Computed values

MgFe17Zn8 [P4/m]
functional: DFT-r2SCAN
total magnetic moment per atom: 1.75 μ_B/atom

corundum-type indium oxide [R-3c]
functional: HSE06 with spin-orbit coupling where it matters, at 300 K
density of states effective mass for electrons mde with the HSE06 hybrid functional: 0.21 mₑ

Na2BiNbO6 [P2_1/c]
functional: DFT-r2SCAN
theoretical density: 6.02 g/cm³
cohesive energy (E_coh): 4.77 eV per atom

Ga15TiSn7IrO40 [P1], start: r²SCAN
functional: GW (G0W0 from r²SCAN)
calculated band gap: 2.49 eV

WAl3 [C2/m], (001) surface
functional: DFT-r2SCAN
work function Φ: 4.69 eV

La2Sb2O7Cl2 [C2/m], (11-1) surface plane
functional: DFT-r2SCAN
ionization potential (IP): 7.44 eV

ReCoB4 [Pmma], (102) surface plane, nonmagnetic calculation
functional: DFT-PBEsol
work function Φ: 5.13 eV

indium titanate (In2TiO5) [Pnma]
functional: DFT-HSE06
total magnetic moment per atom: 0.00 μ_B/atom

Hf2Pd4Pt9 [I4/m]
functional: DFT-r2SCAN
V/N: 15.7 Å^3/atom

zinc orthoborate (Zn3(BO3)2) [P-1]
functional: DFT-r2SCAN
V/N: 9.9 Å^3/atom
measured: Zn3(BO3)2 (Cc): volume = 11.16 Å³/atom (diffraction)

Sc5ZnSb3 [P6_3/mcm]
functional: r²SCAN+rVV10
calculated band gap: 0.00 eV

CaGdO2 [R-3m], neutral O vacancy
functional: r²SCAN with the RPA's correction
V_O formation energy (RPA-corrected): 6.48 eV

CoNi24Bi15S16 [Pm]
functional: r²SCAN+rVV10
remark: the magnetic order is undecided
maximum magnetic moment on an individual atom: 1.98 μB
volume magnetization μ0M: 0.02 T
absolute value of the spin polarization at EF: 1 %
lowest energy among non-FM spin configurations, referenced to FM: 0.0 meV per magnetic atom

K4Ti9Sb6Te6 [R-3m]
functional: r²SCAN+rVV10
calculated band gap: 0.00 eV

YGaF6 [R-3]
functional: DFT-r2SCAN
shear modulus G: 23 GPa
Young's modulus of elasticity: 42 GPa

Hf3Ge [I-4], (001) surface plane
functional: DFT-r2SCAN
γ_surf: 2.05 J m⁻²

Y7AmB16 [P6/mmm]
functional: DFT-r2SCAN
total magnetic moment per atom: 0.00 μ_B/atom

Li2MgCl4 [Fd-3m], (111) surface plane
functional: DFT-r2SCAN
γ_surf: 0.31 J m⁻²

Sc2Ni12Ge7 [P-6]
functional: DFT-r2SCAN
shear modulus G: 54 GPa
Young's modulus of elasticity: 146 GPa

Nb2CrBC2 [Cmcm]
functional: DFT-r2SCAN
V/N: 10.4 Å^3/atom

Ni2HfGa [P63/mmc]
functional: DFT-r2SCAN
V/N: 14.1 Å^3/atom
measured: Ni2HfGa (Fm-3m): volume = 13.81 Å³/atom (diffraction)

CdIn6SnTe8Se4 [P1], Ag interstitial
functional: r²SCAN+rVV10
lattice volume expansion due to a single silver interstitial: 21.5 Å3
net spin moment change of the simulation cell after inserting one silver atom: 0.00 μB

Li7BiSe2 [Ibam]
functional: DFT-HSE06
calculated minimum direct band gap: 1.97 eV
bandgap calculated with spin–orbit coupling (SOC): 1.43 eV

Cs2GaTaSe4S [P2_1]
functional: DFT-r2SCAN
high-frequency dielectric constant ε∞ (r2SCAN): 5.41